DFT-r2SCAN predicts that Co3Hf2Si (P63/mmc, no. 194) has a cell volume per atom of 13.3 Å³ per atom.
DFT-r2SCAN predicts that Ni4SrSi2 (I4/mcm, no. 140) has a cell volume per atom of 14.0 Å³ per atom.
r²SCAN+U gives FeBa2F6 (I4/mmm, no. 139) a cell volume per atom of 15.3 Å³ per atom.
r²SCAN+rVV10 gives NaTlSi2O8H4 (P1, no. 1) a cell volume per atom of 9.3 Å³ per atom.
r²SCANh predicts that CdS2O7 (P21) has a cell volume per atom of 15.1 Å³ per atom.
r²SCAN+rVV10 gives AlCuLi4Se4 (P21, no. 4) a cell volume per atom of 18.5 Å³ per atom.
DFT-r2SCAN predicts that Cs2NiO2 (I4/mmm) has a cell volume per atom of 26.3 Å³ per atom.
Experimentally, MgCl2 (P-3m1) has a volume of 22.68 Å³/atom (diffraction). DFT-PBE gives MgCl2 (P-3m1) a cell volume per atom of 26.5 Å³ per atom.
HSEsol gives KYGeS4 (P21) a cell volume per atom of 24.9 Å³ per atom.
When Pb2SiO4 (C2) is measured, the volume is 16.01 Å³/atom (diffraction). DFT-PBE gives Pb2SiO4 (Cc, no. 9) a cell volume per atom of 19.0 Å³ per atom.
In experiments on SrSb2O6 (P-31m), the volume is 14.35 Å³/atom (294 K, diffraction). DFT-r2SCAN gives SrSb2O6 (P63/mcm) a cell volume per atom of 14.6 Å³ per atom.
DFT-r2SCAN gives Ga5CoLu (P4/mmm, no. 123) a cell volume per atom of 16.4 Å³ per atom.